Simulation summary

Within PBEsol, Pt2AgAu (space group P2/m) (remark: without LO-TO splitting) is found to have an ω_max(Γ) of 204 1/cm.
Ba₂NbS₂Se₂ (space group #139) was studied in PBEsol, where its cell volume per atom equals 26.4 Å³ per atom.
ZnCdSi₂As₄ (space group #82) was studied in PBEsol, where its compression modulus equals 71 GPa.
Ir₂Au (space group #227) was studied in r²SCAN, where its D_calc equals 19.53 g/cm3, its average nearest-neighbour interatomic distance equals 2.744 Å, its unit-cell parameter a equals 7.340 Å and its mean distance d_avg of the 6 nearest atoms from the Ir site equals 2.595 Å.
Within LDA, Sc₂MoSi₅ (space group #107) is found to have a D(E) averaged from about 0.2 eV below to about 0.2 eV above E_F of 0.553 states/eV per atom.
Within PBEsol, ilmenite NiTiO3 (space group R-3) (remark: not the ground state; without LO-TO splitting) is found to have an ω_max(Γ) of 659 1/cm. When it is measured, the highest zone-centre phonon is 705 cm⁻¹ (powder, Raman spectroscopy).
VNbMoP3 (space group R3) (+0.8% biaxial strain in the (0001) plane) was studied in PBEsol, where its cell volume per atom equals 14.4 Å³ per atom.
Within GFN1-xTB (tight binding), spinel GeSi₂N₄ is found to have a computed lowest direct bandgap of 3.083 eV.
Within LDA, FeB₂ (space group #191) is found to have a D(E) averaged from about 0.2 eV below to about 0.2 eV above E_F of 0.704 states/eV per atom, an average band velocity magnitude at E_F of 3.199 10⁵ m/s, a DOS spin polarization near E_F of -34.83 % and a largest on-site spin moment of 0.493 μB.
Within LDA, MnRu₃Ga₂ (space group #164) is found to have a D(E) averaged from about 0.2 eV below to about 0.2 eV above E_F of 0.590 states/eV per atom, a DOS spin polarization near E_F of 14.43 % and a largest on-site spin moment of 2.416 μB.
Within PET-OMAD-S+D3(BJ) (machine-learned potential), rhombohedral Ca₃SiO₅ (space group #160) is found to have a cell volume per atom of 13.2 Å³ per atom. In experiments on it, the volume is 13.10 Å³/atom (diffraction).
Within HSE06, Ga₅P₄Sb (space group #8) is found to have a conduction-band effective mass of 0.27 m₀.
KInO₂ (space group #194) was studied in MACE-MPA-0 (machine-learned potential), where its compression modulus equals 80 GPa.
MoSi2-type Ti₂Pd ((100) plane strained biaxially by -1.5%) was studied in HSE06, where its lowest optical phonon frequency at Γ (imaginary shown as negative) equals 155.8 1/cm.
Within HLE16, SnGeSi₄ (space group #119) is found to have a m_h* (harmonic average over directions) of 0.171 m₀.
Within PBEsol, Sc₃TiRh₂ (space group #99) is found to have a D(E) averaged from about 0.2 eV below to about 0.2 eV above E_F of 1.467 states/eV per atom, a Hill shear modulus of 30.12 GPa, a VRH-averaged elastic modulus E of 81.94 GPa, a C11 of 142.1 GPa, a C12 of 92.49 GPa and a C13 of 81.52 GPa.
Ga₆N₂Sb₃As (space group #1) was studied in PET-OMAD-S (machine-learned potential), where its speed of sound (shear waves, polycrystal) equals 2.588 km s⁻¹ and its Debye temperature (elastic) equals 312.9 K.
CaWO4 (space group I41/a) (at 3 GPa) was studied in WC, where its computed E_gap equals 4.25 eV.
CaV2O6 (space group C2/m) was studied in r²SCAN, where its cell volume per atom equals 14.2 Å³ per atom.
Within HSE06, HfZr₂ (space group #191) (remark: without LO-TO splitting) is found to have an ω_max(Γ) of 162 1/cm.
YScLu4Ta2O14 (space group C2/m) was studied in SevenNet-l3i5 (machine-learned potential), where its compression modulus equals 168 GPa.
CaLa₂Ir (space group #166) was studied in PET-OMat-S (machine-learned potential), where its Hill shear modulus equals 10.46 GPa, its VRH-averaged elastic modulus E equals 27.22 GPa, its C11 equals 51.60 GPa, its C12 equals 17.88 GPa, its C13 equals 13.20 GPa and its C33 equals 26.55 GPa.
2H-WS₂ (space group #194) (+2.25% [0001]/[1-100] shear strain) was studied in optB88-vdW (remark: without LO-TO splitting), where its ω_max(Γ) equals 431 1/cm. Measurements on unstrained WS2 (P63/mmc) find a highest zone-centre phonon of 438.3 cm⁻¹ (powder, 300 K, infrared reflectance).
Within rev-vdW-DF2, WSTe (space group #160) (0.5 GPa) is found to have a lowest optical phonon frequency at Γ (imaginary shown as negative) of 151.2 1/cm, a Tr(κ_L)/3 at 300 K of 28.42 W m⁻¹ K⁻¹, a lattice thermal conductivity κ_⊥ (normal to c) at 300 K of 40.66 W m⁻¹ K⁻¹, a c-axis lattice thermal conductivity at 300 K of 3.954 W m⁻¹ K⁻¹ and a Tr(κ_L)/3 at 300 K with zero isotopic mass variance of 30.14 W m⁻¹ K⁻¹.
LiBeZrAu (space group #216) was studied in PBE0, where its computed lowest direct bandgap equals 1.954 eV.
Within r2SCANh, SnGe2N4 (space group Imma) (+1.5% biaxial strain in the (010) plane) is found to have a computed E_gap of 1.80 eV.
Within PBEsol, WPd2 (space group I4/mmm) is found to have a resistivity–mean free path product in the basal plane of 34.54 10⁻¹⁶ Ω m² and a ρ × λ parallel to the c axis of 30.59 10⁻¹⁶ Ω m².
Within optB88-vdW, Li₂In₂STe₃ (space group #5) is found to have a conduction-band effective mass of 0.21 m₀.
SrClI (space group #129) (lattice fixed to that of SrBrI) was studied in G0W0+BSE, where its index of refraction at 589 nm (excitons included) equals 1.970.
CsRb3Tl2Ag2Te4 (space group Pm) was studied in PBEsol, where its speed of sound (shear waves, polycrystal) equals 1.165 km s⁻¹ and its Debye temperature (elastic) equals 116.3 K.
Within PET-OMAD-S (machine-learned potential), Mg₆IrRh₂Cu₃ (space group #12) (3 GPa) is found to have a lowest optical phonon frequency at Γ (imaginary shown as negative) of 48.30 1/cm.
Ba₂AuO₂Cl (space group #166) was studied in PET-MAD-S 1.6 (machine-learned potential), where its Hill shear modulus equals 13.22 GPa, its VRH-averaged elastic modulus E equals 36.01 GPa, its C11 equals 71.56 GPa, its C12 equals 38.95 GPa, its C13 equals 30.12 GPa and its C33 equals 56.09 GPa.